Computed values

Crystal & Space group & Functional & Remark & Calculated band gap [eV] & experiment \\
\hline
ordered Bi$_2$Te$_{2.5}$S$_{0.5}$ & Cm & hybrid DFT (HSE06) & without spin-orbit coupling & 0.86 & - \\
Ag$_2$Al$_2$Te$_3$Se & C2 & G0W0 with spin-orbit coupling & - & 2.17 & - \\
defect chalcopyrite CdIn$_2$Te$_4$ & - & hybrid DFT (HSE06) & - & 1.66 & band gap = 1.15 eV (indirect) \\
delafossite CuAlO$_2$ & R$\bar{3}$m & DD-RSH-CAM with spin-orbit coupling & - & 4.33 & - \\
Cu$_2$ZnSiTeSe$_3$ & Cm & hybrid DFT (HSE06) & - & 1.34 & - \\
BeSnAsP & Cc & hybrid DFT (HSE06) & - & 1.40 & - \\
Ba$_4$SiBr$_4$ & C2/m & G0W0 with spin-orbit coupling & - & 1.44 & - \\
CuMg$_2$InS$_4$ & I$\bar{4}$2m & DD-r2SCANH with spin-orbit coupling & - & 2.87 & - \\
TlSbF6 & R-3m & hybrid DFT (HSE06) & - & 5.39 & - \\
PN$_2$H & P2$_1$2$_1$2$_1$ & hybrid DFT (HSE06) & - & 6.20 & - \\
HgBeS$_2$ & I$\bar{4}$2d & DD-r2SCANH with spin-orbit coupling & - & 2.81 & - \\
Pb3MoO6 & C2/c & hybrid DFT (HSE06) & - & 3.15 & - \\
BaMgO2 & P3121 & hybrid DFT (HSE06) & - & 4.76 & - \\
Cu$_2$ZnSnTe$_2$Se$_2$ & P1 & hybrid DFT (HSE06) & - & 0.72 & - \\
Cu$_2$MgSiS$_4$ & I$\bar{4}$2m & HSE06+D3 & - & 3.16 & Cu2MgSiS4 (Pmn21): band gap = 3.2 eV (powder, UV/Vis/NIR diffuse reflectance) \\
calcite-type GaBO3 & R-3c & hybrid DFT (HSE06) & - & 6.24 & - \\
ThRu$_2$P$_2$ & Pnma & DFT (r2SCAN) & - & 0.28 & - \\
RhPSe & P2$_1$3 & r2SCAN+rVV10 & - & 1.39 & - \\
NiAs-type MgPo & P63/mmc & DFT (r2SCAN) & - & 0.86 & - \\
CaGa$_2$S$_4$ & P2$_1$/c & hybrid DFT (HSE06) & - & 4.03 & CaGa2S4 (orthorhombic, Fddd): band gap = 4.2 eV \\
CuMg2GaS4 & Pmn21 & r2SCAN+rVV10 & - & 2.13 & - \\
InI$_2$ & Pnna & HSE06+D3 & - & 2.10 & - \\
Ba$_3$TeO$_6$ & R$\bar{3}$ & r2SCANh & - & 5.19 & - \\
Mg$_5$(AsO$_4$)$_3$F & P6$_3$/m & hybrid DFT (HSE06) & - & 5.62 & - \\